Calculated properties

formula & symmetry & case & theory & average volume per atom [Å3/atom] & experiment \\
\hline
monoclinic BaLaO2 & P2/m & - & r²SCAN & 22 & - \\
orthorhombic V9Fe4B2 & Cmmm & - & r²SCAN & 12 & - \\
orthorhombic CrMn4C3 & Cmcm & - & r²SCAN & 10 & - \\
tetragonal AgMgCdInTe4 & I-4 & - & r2SCAN+rVV10 & 34 & - \\
triclinic YMoAlC & P-1 & - & r²SCAN & 16 & - \\
FeMoCl6 & P-31m & - & r2SCAN+U+rVV10 & 25 & - \\
monoclinic BaNi3Se4 & Pc & - & r²SCAN & 21 & - \\
MoMnSb2 & Cm & - & r2SCAN+rVV10 & 22 & - \\
AlRhZrO5 & Pca21 & - & r²SCAN & 11 & - \\
hexagonal Si2Te3 & P6122 & - & rev-vdW-DF2 & 32 & - \\
tetragonal MgBeSe2 & I-42d & - & r2SCANh & 21 & - \\
tetragonal Ca3Sb2S3 & P4/nmm & - & r²SCAN & 26 & - \\
orthorhombic Be5SiC2N2 & Pmmn & - & r²SCAN & 8 & - \\
SrHfSnS5 & P21 & - & r²SCAN & 24 & - \\
tetragonal FeO & I-4m2 & - & r2SCAN+U & 12 & FeO (R-3m): volume = 10.05 Å³/atom (10 K, diffraction) \\
NiFe2SiO6 & P21/c & - & r2SCAN+U & 11 & - \\
cubic BaO & F-43m & - & r²SCAN & 26 & - \\
tetragonal MgBeSi2 & P42/nmc & - & r²SCAN & 16 & - \\
MgScSbO5 & C2/c & - & r2SCAN+rVV10 & 11 & - \\
ZrGa2 & Imma & no spin & r²SCAN & 17 & ZrGa2 (Cmmm): volume = 17.69 Å³/atom (diffraction) \\
hexagonal SrO & P63/mmc & - & r²SCAN & 17 & SrO (Fm-3m): volume = 17.19 Å³/atom (298 K, diffraction) \\
tetragonal MoFe3Al6Si2 & P4/mmm & - & r²SCAN & 13 & - \\
monoclinic LaNi2Ag3Sb4 & Pc & spin polarization neglected & r2SCAN+rVV10 & 21 & - \\
ZrRuF8 & Cmmm & - & r2SCAN+rVV10 & 13 & - \\
Sc4Si3 & Cmcm & - & r²SCAN & 19 & - \\
HgNb2O6 & Pbcn & - & r2SCAN+rVV10 & 13 & - \\
BiMnRhSe4 & C2/m & - & r2SCAN+rVV10 & 22 & - \\
rhombohedral La5Rh3Se2 & R-3m & - & r²SCAN & 27 & - \\
Cs2AuSn & I-42m & - & r²SCAN & 52 & - \\
Mn3Ni2Be20Al5 & Imm2 & - & r²SCAN & 9 & - \\
hexagonal Nb6Mn6BeSi4B & P-62m & - & r²SCAN & 14 & - \\
rhombohedral Sc2Co3Ru & R-3m & - & r²SCAN & 14 & - \\